First-principles data

Compound, Symmetry, System, Theory, Result, lab value
Ti3Ta3C4N2, P4mm, +1.2% shear strain between [110] and [001], PET-OMat-S (machine-learned potential), E_strained − E_unstrained 0.614 meV/atom; shear stress 1.585 GPa, -
rhombohedral LuTlPI, R3m, -, PBE+D3(BJ), lattice parameter along the a axis 4.043 Å; unit-cell parameter c 25.42 Å; mass density 7.439 g/cc; average distance from each atom to its closest neighbor 2.859 Å; minimum distance from Lu to its nearest neighbors 2.668 Å; maximum distance from Lu to its first-shell neighbors 2.668 Å, -
rhombohedral ordered GaP₀.₂As₀.₈, R3m, ε_biax = -1% in the (0001) plane, GGA-PBEsol, hole conductivity effective mass (directional harmonic mean) 0.086 m_0, -
TiMo3N4, P-6m2, -, MACE-MPA-0 (machine-learned potential), heat of formation -0.7 eV/atom, -
Zr2N2O, I4/mmm, -, SevenNet-0 (machine-learned potential), atomic volume 18 Å³ per atom, -
rhombohedral MgZnNI, R3m, pressure: 12 GPa, GGA-PBE, atomic volume 15 Å³ per atom, -
orthorhombic RbLaZr₂O₆, Amm2, ε_biax = +2.4% in the (001) plane, PET-MAD-S 1.6 (machine-learned potential), E_strained − E_unstrained 15.31 meV/atom; half-trace of the in-plane stress tensor (compression negative) 6.877 GPa, -
cubic strontium titanium trioxide, Pm-3m, +1% strain applied along the [001] axis, GGA-PBE, atomic volume 12 Å³ per atom, unstrained SrTiO3 (Pm-3m): volume = 11.91 Å³/atom (diffraction)